Simulation summary

crystal & space group & system & method & remark & result & observed \\
\hline
SrMg$_{2}$PtCd & I4mm, No. 107 & on the lattice of SrMg2PtIn & DFT (PBEsol) & - & phonon-limited in-plane resistivity ρ$_{ab}$ at 300 K 15.42 μΩ cm; phonon contribution to the c-axis resistivity at 300 K 13.79 μΩ cm; electron-phonon coupling strength λ 0.322; electron mean free path at 300 K 10.46 nm & - \\
Sc$_{3}$ZrSn$_{2}$ & P$\bar{4}$m2, No. 115 & - & r2SCAN meta-GGA & - & density of states N(E) averaged over approximately E$_{F}$ ± 0.2 eV 0.758 states/eV per atom; Drude ħω_p (rms average over x, y and z) 2.278 eV; unscreened plasma energy in the basal plane 2.500 eV; ħω_p,c 1.750 eV; orientation-averaged ρλ product 21.22 10⁻¹⁶ Ω m²; in-plane ρλ product 17.62 10⁻¹⁶ Ω m² & - \\
1T-VSe$_{2}$ & P$\bar{3}$m1, No. 164 & - & LDA (VWN) & - & density of states N(E) averaged over approximately E$_{F}$ ± 0.2 eV 0.735 states/eV per atom; mean magnitude of the group velocity on the Fermi surface 2.816 10⁵ m/s; spin polarisation of the electronic states near the Fermi level 0.91 %; largest on-site spin moment 0.466 μ_B & - \\
ZnGaAlSeS$_{2}$Te & P1, No. 1 & - & HISS & - & min. optical phonon freq. at Γ (imag. as negative) 79.02 1/cm & - \\
SiO$_{2}$ & C222$_{1}$, No. 20 & +1.2% shear strain between [100] and [010] & DD-r²SCANH & - & theoretical E$_{g}$^dir 10.57 eV & unstrained SiO2 (P42/mnm): optical gap 8.75 eV (single crystal, 290 K, optical absorption threshold) \\
TaNb$_{2}$Ti$_{2}$N$_{5}$ & P3m1, No. 156 & on the lattice of TaNb2V2N5 & DFT (PBEsol) & - & phonon-limited in-plane resistivity ρ$_{ab}$ at 300 K 20.75 μΩ cm; phonon contribution to the c-axis resistivity at 300 K 115.2 μΩ cm; electron-phonon coupling strength λ 0.300; electron mean free path at 300 K 6.622 nm & - \\
monoclinic Ga$_{2}$O$_{3}$ & - & - & SevenNet-0 (machine-learned potential) & - & average volume per atom 11.0 Å³ per atom & volume 10.44 Å³/atom (273 K, diffraction) \\
ordered SrCaMgAs$_{1.5}$P$_{0.5}$ & Cm, No. 8 & - & r2SCAN meta-GGA & - & relative permittivity ε$_{r}$ (electronic contribution, averaged over directions) 7.554; directionally averaged long-wavelength refractive index 2.748 & - \\
ordered YSe$_{0.5}$S$_{0.5}$ & R3m, No. 160 & - & HISS & - & average volume per atom 22.4 Å³ per atom & - \\
ZrSi$_{5}$C$_{4}$Ge$_{2}$ & P3m1, No. 156 & - & MS1 & - & average volume per atom 14.2 Å³ per atom & - \\
CdCuOS & P4/nmm, No. 129 & -1.5% biaxial strain in the (100) plane & DFT (PBEsol) & - & density of states N(E) averaged over approximately E$_{F}$ ± 0.2 eV 0.320 states/eV per atom; mean in-plane stress σ$_{∥}$ (positive = tensile) -1.641 GPa & - \\
Ta2Pd & I4/mcm & - & EAM (force field) & without LO-TO splitting & maximum zone-center phonon frequency (no LO-TO splitting) 253 1/cm & - \\
CrS2 & P-3m1 & - & HSE12 & - & theoretical E$_{gap}$ 0.00 eV & - \\
Ga$_{3}$BP$_{4}$ & Pmm2, No. 25 & - & r2SCAN meta-GGA & - & hole effective mass (harmonic mean over directions) 0.241 m₀ & - \\
Li4OBrI & I4mm, tetragonal & - & DFT (PBEsol) & - & directionally averaged long-wavelength refractive index 1.973; optical birefringence (extraordinary minus ordinary) -0.025 & - \\
Ta$_{3}$Mo & Immm, No. 71 & - & HSE03 & - & min. optical phonon freq. at Γ (imag. as negative) 133.0 1/cm & - \\